## M'-yttrium tantalate (P2/c), r²SCAN-relaxed geometry
QSGW with the vertex results
calculated bandgap energy: 7.1 eV
expt.: band gap 5.1 eV (powder, absorption edge and luminescence excitation)

## rhombohedral lithium niobate (R3c)
PBE+D3 results
cell volume per atom: 11 Å³/atom
expt.: volume 10.63 Å³/atom (293 K, diffraction)